Computed values

At the r2SCAN+D3(BJ) level, rhombohedral S6SnTiZr (R3, No. 146) (+2% biaxial strain parallel to (0001)) shows a volume per atom of 22 A^3/atom. According to HSE06+D3(BJ), monoclinic CH3F (P2_1/c, No. 14) (remark: doubtful) has a m_h* (harmonic average over directions) of 2.747 m₀. According to GGA-PBEsol, cubic AuO6ScSr2 (Fm-3m, No. 225) (under 3 GPa) (remark: doubtful) has an electron effective mass m* of 0.51 m₀. At the HSE06+D3 level, monoclinic C14H12F4Br2N2 (P2_1/c, No. 14) (remark: doubtful: two programs disagree under rVV10) shows a volume per atom of 11 A^3/atom. At the rVV10 level, triclinic Br4C4S3 (P-1, No. 2) (-0.75% biaxial strain parallel to (010)) shows a calculated band gap of 1.0 eV. According to LDA, tetragonal Fe4Ni3Pd2Pt (P4mm, No. 99) has a calculated band gap of 0.0 eV. At the r²SCAN level, zincblende tantalum nitride shows a volume per atom of 13 A^3/atom. In the lab, TaN (P6/mmm) shows a volume of 11.31 Å³/atom (diffraction). According to MVS, tetragonal CrNi3Ti4 (P4/mmm, No. 123) has a density of states N(E) averaged over approximately E_F ± 0.2 eV of 1.171 states/eV per atom. According to RPA@r2SCAN, tetragonal CdMoZr2 (P4/mmm, No. 123) has a heat of formation of -0.1 eV atom⁻¹. At the GGA-PBEsol level, rhombohedral AgBi4Cu2 (R-3m, No. 166) shows a softest optical mode frequency at q = 0 (negative if unstable) of 48.81 cm⁻¹. At the GFN1-xTB (tight binding) level, orthorhombic Al6AsP4Sb (C222, No. 21) shows a softest optical mode frequency at q = 0 (negative if unstable) of 57.01 cm⁻¹. According to LDA, rhombohedral CdPb4S2Se3 (R-3m, No. 166) has an electron effective mass m* of 0.12 m₀.